{"formula": "Na2O", "sg": "#62", "xc": "r²SCAN", "V/N [Å³/atom]": 12.9, "observed": "Na2O (Fm-3m): volume 14.25 Å³/atom (diffraction)"}
{"formula": "ScAlO3", "sg": "#146", "case": "R3 configuration, 50% heteroatomic pairs", "xc": "rigid-ion Morse (force field)", "V/N [Å³/atom]": 10.1, "observed": "ScAlO3 (Pnma): volume 9.30 Å³/atom (283 K, diffraction)"}
{"formula": "tetragonal YC2", "xc": "MACE-MPA-0 (machine-learned potential)", "V/N [Å³/atom]": 14.0, "observed": "volume 13.95 Å³/atom (diffraction)"}
{"formula": "Sn2Si", "sg": "#74", "xc": "GGA-PBE", "V/N [Å³/atom]": 30.5}
{"formula": "Mg2Sn2As3", "sg": "#160", "case": "under biaxial strain of -1% in the (10-10) plane", "xc": "GGA-PBE", "V/N [Å³/atom]": 23.7}
{"formula": "CoAg", "sg": "#166", "xc": "DFT-LDA", "V/N [Å³/atom]": 13.3}
{"formula": "Ti2NbVSi4", "sg": "#47", "case": "under biaxial strain of +1.5% in the (001) plane", "xc": "GGA-PBE", "V/N [Å³/atom]": 14.8}
{"formula": "PtSi", "sg": "#198", "xc": "GGA-PBE", "V/N [Å³/atom]": 15.2, "observed": "PtSi (Pnma): volume 14.95 Å³/atom (diffraction)"}
{"formula": "MgIn2SiO6", "sg": "#187", "xc": "PBE+D3(BJ)", "V/N [Å³/atom]": 11.5}
{"formula": "InGa2Al3N6", "sg": "#156", "xc": "MACE-MPA-0 (machine-learned potential)", "V/N [Å³/atom]": 11.8}
{"formula": "BaHfFe2Si2", "sg": "P4mm", "case": "-1.6% biaxial strain in the (100) plane", "xc": "GGA-PBE", "V/N [Å³/atom]": 20.0}
{"formula": "NaMgSb", "sg": "#129", "xc": "GGA-PBE", "V/N [Å³/atom]": 27.8, "observed": "volume 27.57 Å³/atom (diffraction)"}
{"formula": "CdAlGaS4", "sg": "#82", "case": "under biaxial strain of -1% in the (110) plane", "xc": "GGA-PBEsol", "V/N [Å³/atom]": 21.9}
{"formula": "Ta2NbVO10", "sg": "#6", "case": "uniaxial [100] strain of +3%", "xc": "GGA-PBE", "V/N [Å³/atom]": 14.0}
{"formula": "Cd3S2Se", "sg": "#156", "xc": "PBE+D3(BJ)", "V/N [Å³/atom]": 26.1}
{"formula": "Ni2PI", "sg": "#166", "xc": "MACE-MPA-0 (machine-learned potential)", "remark": "doubtful: it relaxed to a cell whose proportions differ from the given one's by over 8%", "V/N [Å³/atom]": 18.3}